Calculated properties

Ti3VSi2Ge2 (space group Pmmm, No. 47), under 4 GPa / PET-OMAD-S (machine-learned potential) / lowest q = 0 optical phonon frequency ν_opt (minus sign if imaginary): -47.21 cm-1
In4TeSeS2, sheet, -2% uniaxial strain in its plane, at right angles to a shortest lattice vector / r²SCAN (remark: doubtful) / electron affinity: 4.28 eV
disodium molybdate (Na2MoO4) (space group Fd-3m, No. 227), +0.5% [001] uniaxial strain / GGA-PBEsol / atomic volume: 13.4 Å³/atom [expt.: unstrained Na2MoO4 (Fd-3m): volume 13.50 Å³/atom (298 K, diffraction)]
MgMnO2 (space group R3m, No. 160) / PET-OMat-S (machine-learned potential) / atomic volume: 13.3 Å³/atom
SnSi3C4 (space group P-43m), -1% uniaxial strain along [111] / PBE0@PBE (remark: doubtful: the k-points may have missed a band edge, or a crossing of bands) / theoretical band-gap energy: 3.10 eV
Ta3Mo3C4 (space group P3m1) / GGA-PBE / atomic volume: 12.4 Å³/atom
CdMgS2 (space group R3m) / HSE06@PBE / theoretical E_g^dir: 2.759 eV
Zn4S3Te (space group P3m1) / GW (G0W0 from PBE) / theoretical band-gap energy: 1.15 eV
hexagonal Ni2In (space group P6_3/mmc, No. 194), under 2 GPa / GGA-PBE / length of lattice vector a: 4.300 Å / c-axis length: 5.228 Å / density: 9.213 g cm⁻³ / ⟨d_NN⟩: 2.526 Å / min. Ni–1NN distance: 2.482 Å / longest Ni–X distance (X = first-shell neighbor): 2.805 Å [expt.: Ni2In (β, B8, P63/mmc) at ambient pressure: a = 4.19, c = 5.15 Å]
ordered Sn3PbS0.5Se2.5Te (space group Pm, No. 6) / r²SCAN (remark: doubtful: the k-points may have missed a band edge, or a crossing of bands) / CBM effective mass: 0.28 m_0
AlBAs2 (space group C2/m), on the lattice of AlBSb2 / LDA / density of states within about 0.2 eV of the Fermi energy: 0.414 states/eV per atom
Sn3S2Se (space group Immm) / GGA-PBEsol / formation energy: -0.45 eV per atom
Mg2AsCl (space group P3m1, No. 156) / GGA-PBEsol / formation energy: -1.02 eV per atom
SnSi3C2Ge2 (space group Cmm2), at 5 GPa / TPSS / density of states within about 0.2 eV of the Fermi energy: 0.197 states/eV per atom
Ge3Sn3N8 (space group Imm2) / PET-MAD-S 1.6 (machine-learned potential) / atomic volume: 11.6 Å³/atom
Cu5In (space group P-6m2, No. 187) / GGA-PBEsol / density of states within about 0.2 eV of the Fermi energy: 0.273 states/eV per atom / isotropically averaged Drude plasma energy: 7.106 eV / ab-plane unscreened plasma frequency: 6.977 eV / intraband plasma frequency ω_p (E ∥ c): 7.358 eV / direction-averaged ρλ: 9.950 10⁻¹⁶ Ω m² / ρ_0λ within the basal plane: 9.861 10⁻¹⁶ Ω m²